Simulation summary

## C3Si5 (space group No. 160)
GFN1-xTB (tight binding) results
theoretical E_g: 0.00 eV

## FeB (space group Pnma)
LDA (VWN) results
theoretical E_g: 0.00 eV
expt.: band gap 0 eV (a metal, no gap)

## Cu2O (space group Pn-3m), +2.4% biaxial strain in the (001) plane
PBEsol results
theoretical E_g: 0.41 eV
expt.: unstrained Cu2O (cuprite, Pn-3m): band gap 2.1 eV

## Ag2SiO3 (silver metasilicate) (space group No. 59)
r2SCAN results
theoretical E_g: 0.29 eV

## O4S3 (space group No. 47)
HSE06 results
theoretical E_g: 0.00 eV

## MoSTe, 2D sheet
HSE06 results
theoretical E_g: 1.52 eV

## Al2GaIn2N5 (space group No. 160)
mBJ results
theoretical E_g: 1.69 eV

## wurtzite gallium monophosphide (space group No. 186)
vdW-DF-C09 results
theoretical E_g: 1.27 eV
expt.: GaP (P63mc): band gap 2.19 eV (nanostructure, film, 10 K, photoluminescence excitation)

## CO2 (carbon dioxide) (space group No. 119)
PBEsol+D3(BJ) results
theoretical E_g: 7.60 eV

## GeHf4O16SiSn2 (space group No. 47)
PBEsol results
theoretical E_g: 1.70 eV

## GeRu4Si3 (space group No. 146), +2% biaxial strain in the (0001) plane, other dimensions held
PBEsol results
theoretical E_g: 0.15 eV

## CdSSeZn (space group No. 25), +3.6% uniaxial strain along [010]
GW (G0W0 from PBE) results
theoretical E_g: 1.72 eV
expt.: Cd0.5Zn0.5S0.5Se0.5 (wurtzite, P63mc): band gap 2.45 eV (film, 300 K, optical transmission)

## PtS2Se4Sn2, 2D sheet, +1.6% biaxial strain in its plane
PBE results
theoretical E_g: 1.13 eV

## Mn2ReCSn (space group P4/mmm), +1% biaxial strain in the (001) plane
PW91 results
theoretical E_g: 0.00 eV

## BaSrTi2O6 (BST 50/50) (space group No. 123), P4/mmm order with 33% unlike pairs
revPBE results
theoretical E_g: 1.80 eV
expt.: Ba0.5Sr0.5TiO3 (alloy, Pm-3m): optical gap 3.05 eV (film, spin-coated at 5500 rpm on Si(100), annealed 850 C, reflectance Tauc plot)

## Al8Cd2NiPt (space group No. 10), +1.5% biaxial strain in the (001) plane
r2SCAN results
theoretical E_g: 0.00 eV

## InN2Sc (space group No. 123), at 4.5 GPa
GW (G0W0 from LDA) results
theoretical E_g: 1.26 eV

## willemite-II trisilicon tetranitride, +1% biaxial strain in the (001) plane
r2SCAN results
theoretical E_g: 4.59 eV
expt.: unstrained Si3N4 (amorphous): band gap 5.0 eV (298 K)

## Ge3Si3N8 (space group Pm), -1% uniaxial strain along [001]
HSE06@PBE results
theoretical E_g: 4.67 eV

## Al2LaO6Sc (space group No. 44), at 3 GPa
PBE0 results
theoretical E_g: 6.25 eV

## InGa3Sb4 (space group R3m)
PBE0+D3(BJ) results
theoretical E_g: 0.63 eV
expt.: Ga0.75In0.25Sb (alloy, F-43m): band gap 0.5 eV (polycrystal, 300 K, electrical and optical)

## Al2K2O7Sb2 (space group No. 164), +3.6% shear strain between [1-100] and [0001]
r²SCAN+D3(BJ)-ATM results
theoretical E_g: 3.81 eV

## Ge2O6TiZr (space group No. 38)
PBE results
theoretical E_g: 1.61 eV

## GeS (germanium(II) sulfide) (space group No. 63)
LDA results
theoretical E_g: 0.34 eV
expt.: GeS (Pnma): band gap 1.6 eV